PBE predicts that RbSmSe2 (space group R-3m) has a density of 5.04 g/cm³ and an energy above competing phases of -157 meV/atom.
r2SCAN predicts that Sr2Fe2O5 (space group Pmmm) has a net magnetic moment of 0.00 μB/atom.
r2SCAN+U fit to orders, mean field gives Ac2NiMnO6 (space group R-3) a mean-field Curie temperature by the fit to orders of 496 K.
r2SCAN+rVV10 predicts that AgMnTe2 (space group P4/mmm) (remark: the magnetic order is undecided) has a net magnetic moment of 0.00 μB/atom.
r2SCAN predicts that Sr2FeRhO6 (space group I4/mmm) has a largest atomic moment of 3.38 μB, a magnetisation of 0.59 T, a size of the spin polarisation at Fermi level of 47 % and a lead of parallel spins over the best other order of 20 meV per magnetic atom.
PBE predicts that NaLa(CO3)2 (space group Pmc21) has a formation energy of -2.13 eV/atom.
r2SCAN+rVV10 gives PuO2(OH)2·4H2O (space group P1) a formation energy of -1.39 eV/atom.
DD-r2SCANH with spin-orbit coupling gives alpha-SrUO4 a calculated band gap of 3.68 eV.
r2SCAN gives beta-Si3N4 a formation energy of -1.28 eV/atom. In experiments on it, the formation enthalpy is -828 kJ/mol, or -1.226 eV/atom (powder, 298.15 K, fluorine combustion calorimetry).
r2SCAN gives B1 PbTe a density of 7.96 g/cm³, an energy above competing phases of -297 meV/atom and a cohesive energy of 3.05 eV/atom. Measurements on it find a density of 8.2 g/cm³ (altaite) and a cohesive energy of 465 kJ/mol (heats of formation).
HSE06 gives NaAgPdBr6 (space group R3) a calculated least direct gap of 1.33 eV.
an optimally tuned hybrid with spin-orbit coupling gives SrTiO3 (space group R-3c) a calculated band gap of 3.67 eV. In the lab, SrTiO3 (perovskite) shows a band gap of 3.2 eV (n-type anode, band-gap light photon energy).
r2SCAN gives BaIr2Si2 (space group I4/mmm) a volume of 20.5 Å³/atom.
r2SCAN gives Na4PdO3 (space group P-1) a net magnetic moment of 0.00 μB/atom.
r2SCAN+rVV10 predicts that Y2SnCl2 (space group P-3m1) has a volume of 27.9 Å³/atom.
HSE06 gives PbB4O7 (space group Pmn21) a volume of 8.6 Å³/atom. In experiments on it, the volume is 8.58 Å³/atom (293 K, diffraction).
HSE06 predicts that GaGeTe (space group R-3m) has a calculated least direct gap of 0.87 eV.
r2SCAN predicts that CaFe5As3 (space group P21/m) has a volume of 15.2 Å³/atom. Measurements on it find a volume of 14.78 Å³/atom (293 K, diffraction).
r2SCAN predicts that SrGeO3 (space group P212121) has a density of 4.61 g/cm³, an energy above competing phases of 38 meV/atom and a cohesive energy of 5.32 eV/atom. As measured, SrGeO3 (triclinic, P-1) has a density of 4.47 g/cm³ (direct density measurement).
constrained RPA (on r2SCAN's bands without spin) predicts that ScCrF5 (space group C2/c) (bands: r2scan) has a repulsion U in the frontier d bands by constrained RPA of 6.7 eV, a Hund's coupling J in the frontier d bands by constrained RPA of 0.51 eV and a ratio U/W of the frontier d bands by constrained RPA of 3.90.
r2SCAN predicts that SrMgMn3Te5 (space group C2221) has a formation energy of -0.86 eV/atom.
r2SCAN gives Na2PtH6 (space group Fm-3m) a formation energy of -0.44 eV/atom.
r2SCAN predicts that W3CP (space group Cmcm) has a net magnetic moment of 0.00 μB/atom.
r2SCAN predicts that V2Ga3 (space group P4/m) has a net magnetic moment of 0.00 μB/atom.